DFT results

compound	space group	case	theory	computed min. direct gap [eV]	lab value
monoclinic Ge3Si3N8	Pm, #6	+1% uniaxial strain along [100]	HSE06@PBE	4.618	-
orthorhombic Al4PAs3	Pmm2, #25	-0.8% biaxial strain in the (001) plane	PBEsol+D3(BJ)	1.253	-
tetragonal TlSbO2	P4mm, #99	-2.25% biaxial strain in the (001) plane	r2SCAN+D3(BJ)	1.970	-
cubic CsPbF3	Pm-3m	+0.75% biaxial strain in the (001) plane	HSE06@PBE	4.007	-
trigonal Ba3SrTaNbO9	P3m1, #156	-	HSE06@PBE	5.112	-
rock-salt rubidium bromide	Fm-3m, #225	+1.5% biaxial strain in the (110) plane	GW (G0W0@PBE)	6.567	unstrained RbBr (Fm-3m): band gap 7.7 eV (single crystal)
orthorhombic K2AuAs	Cmcm, #63	-2% biaxial strain in the (001) plane	HSE06@PBE	1.537	-
tetragonal In2PAs	P-4m2, #115	-	HSE	0.425	-
trigonal WMo3S7Te	P3m1, #156	-2% biaxial strain in the (0001) plane	HSE06@PBE	1.517	-
zircon-type thorium germanate	-	-2% uniaxial strain along [100]	HSE	5.929	-
frankdicksonite (barium fluoride)	-	-3% biaxial strain in the (110) plane	GW (G0W0@PBE)	9.597	unstrained BaF2 (fluorite, Fm-3m): smallest direct gap 11.0 eV (single crystal, Γ15-Γ1 interband transition, above exciton peak, reflection spectra)
InAlO3	C2/m	-	WC	2.470	-
rhombohedral GaAl3O6	R3, #146	-	PBE0@PBE	7.439	GaAl3O6 (alloy, R-3c): band gap 7.88 eV (film, XPS energy-loss onset)
monoclinic Pb3Zr2TiO9	Pm, #6	-	HSE	4.139	-
cubic sodium molybdate	Fd-3m, #227	+1% uniaxial strain along [001]	r²SCAN	4.861	unstrained Na2MoO4 (Fd-3m): optical gap 4.57 eV (absorption edge from [F(R)hv]^2 plot, UV-Vis diffuse reflectance)
AuGaBr4	-	ultrathin sheet, on the lattice of AgGaBr4	HSE	1.980	-
trigonal Ga5AlN6	P31m, #157	-	DFT-LDA	2.389	-
rhombohedral aluminum carbide	R-3m, #166	+0.8% biaxial strain in the (0001) plane	HSE06@PBE	2.985	-
KLaHf2O6	Fm-3m	at 9 GPa	HSE06@PBE	5.034	-
cubic perovskite CsHgF3	Pm-3m	-1% biaxial strain in the (001) plane	HSE06+D3(BJ)	4.533	-
Zr3TiSe8	Amm2	-	HSE06+D3(BJ)-ATM	1.489	-
trigonal CsLiSO	P3m1, #156	-	GW (G0W0@PBE)	2.478	-
cubic Cs2LuAgI6	Fm-3m, #225	-	GGA-PBE	2.274	-
tetragonal platinum(II) sulfide	P42/mmc, #131	+3% biaxial strain in the (100) plane	r²SCAN	0.204	PtS (tetragonal, B17, P42/mmc): band gap 0.64 eV (polycrystal, thermal gap, p-type)
monoclinic HfSSe	P21/m, #11	+0.8% uniaxial strain along [001]	GW (G0W0@PBE)	1.480	-
cubic KYSn2O6	Fm-3m, #225	-	HSE06@PBE	3.475	-
orthorhombic MgCdZn2O4	Amm2, #38	-1% uniaxial strain along [100]	PBE0@PBE	2.955	-
monoclinic GeSi5N8	Pm, #6	-2.25% uniaxial strain along [001]	GFN1-xTB (tight binding)	4.326	-
trigonal InAlN2	P3m1, #156	+2.25% uniaxial strain along [1-100]	HSE06@PBE	2.019	Al0.5In0.5N (alloy, wurtzite, P63mc): optical gap 2.56 eV (film, sputtered on sapphire, degenerate n-type 10^20-10^21 cm-3, Burstein-Moss shifted)
LN-type zinc metastannate	-	-	HSE06@PBE	3.068	band gap 3.4 eV
trigonal TiAsCl	P3m1, #156	+0.5% biaxial strain in the (0001) plane	GW (G0W0@PBEsol)	1.270	-
double perovskite LiBa2ReO6	-	-	HSE06@PBE	3.651	-